Computed values

Task: estimate the DFT (PBE) result for ZrMoN2 [P-3m1, no. 164] (+3% biaxial strain in the (11-20) plane, other dimensions held).
Answer: mean distance to the closest neighbouring atom 2.268 Å, minimum first-shell coordination distance d_min of Mo 2.241 Å and distance from molybdenum to the furthest atom in its first coordination sphere 2.251 Å

Q: What does DFT (PBEsol) give for W3MoO12 [I4mm] (remark: doubtful)?
A: The hole effective mass mh* harmonically averaged over directions is 1.646 m_0.

Q: What does GFN1-xTB (tight binding) give for ZrNi6Si6 [P6/mmm] (+0.75% uniaxial strain along [0001])?
A: The strain-induced change in total energy is 0.654 meV/atom and the uniaxial stress σ (positive in tension) is 1.448 GPa.

Task: estimate the DFT (PBE) result for VPtSi [F-43m, no. 216] (at 16 GPa).
Answer: lattice constant a 5.677 Å, density 9.952 g/cm3, mean distance to the closest neighbouring atom 2.458 Å and V-site bond length averaged over the 4 nearest neighbours 2.458 Å

Task: estimate the MS2 result for Ga2AlP3 [Cm, no. 8].
Answer: calculated electronic band gap 1.91 eV

Q: What does DFT (PBEsol) give for double perovskite Cs2NaYBr6 (remark: without LO-TO splitting)?
A: The top zone-centre optical mode is 201 1/cm.

Task: estimate the PW91 result for TaGe [P6_3/mmc, no. 194].
Answer: atomic volume 22.2 Å^3/atom

Task: estimate the RPBE result for rock salt ScN (+2% uniaxial strain along [001]).
Answer: atomic volume 11.9 Å^3/atom
As measured, unstrained ScN (Fm-3m) has a volume of 10.94 Å³/atom (diffraction).

Task: estimate the DFT (PBEsol) result for SnZn3O4 [P3m1, no. 156] (remark: doubtful: the cell is unstable against strain in DFT).
Answer: elastic tensor component C11 116.2 GPa, elastic tensor component C12 124.2 GPa, elastic tensor component C13 77.27 GPa, elastic tensor component C33 189.4 GPa and elastic tensor component C44 -556.9 GPa

Q: What does GFN1-xTB (tight binding) give for epsilon-CoSi (+1% biaxial strain in the (001) plane)?
A: The strain-induced change in total energy is 2.381 meV/atom and the average of the two in-plane principal stresses (tension taken as positive) is 3.253 GPa.

Task: estimate the DFT (PBEsol) result for SnSrTiZrO6 [F-43m, no. 216].
Answer: formation energy -2.85 eV atom⁻¹

Task: estimate the DFT (PBE) result for Ni2MgSn [Fm-3m].
Answer: DOS within ~0.2 eV of EF 0.490 states/eV per atom, average vF 6.588 10⁵ m/s, GH 41.43 GPa, isotropic Young's modulus in the Voigt–Reuss–Hill (VRH) scheme 110.0 GPa, elastic tensor component C11 131.6 GPa and elastic tensor component C12 93.95 GPa